DFT results

delta-Ni5Ga3 / DFT (PBEsol) / heat of formation -0.4 eV atom⁻¹
GeSSe (P3m1) / PBE+D3(BJ) / heat of formation -0.3 eV atom⁻¹
ordered MgS0.5Te0.5 (#156) / DFT (PBE) / heat of formation -1.1 eV atom⁻¹
HfPt2NiSi4 (#6) / DFT (PBEsol) / heat of formation -0.6 eV atom⁻¹
Na3Mn2O4 (#70) / PBE+U / heat of formation -1.8 eV atom⁻¹
Hf2SC MAX phase / DFT (PBEsol) / heat of formation -1.4 eV atom⁻¹
IrAg2NiAl4 (Pmm2) / SevenNet-l3i5 (machine-learned potential) / heat of formation -0.5 eV atom⁻¹
ordered Zr0.25Hf0.75O2 (#10) / DFT-LDA / heat of formation -3.9 eV atom⁻¹
HfSiO4 (P-4m2) / RPBE (remark: doubtful: it includes the strain energy of another functional's geometry) / heat of formation -2.4 eV atom⁻¹; vs experiment: HfSiO4 (I41/amd): formation enthalpy = -2050 kJ/mol (powder, 298 K, drop solution calorimetry)
HfTaNb2C4 (#12) / MACE-MPA-0 (machine-learned potential) / heat of formation -0.7 eV atom⁻¹
B2NAs (#156) / DFT (PBEsol) / heat of formation 0.1 eV atom⁻¹
lutetium tantalate (#7) / DFT (PBEsol) / heat of formation -3.3 eV atom⁻¹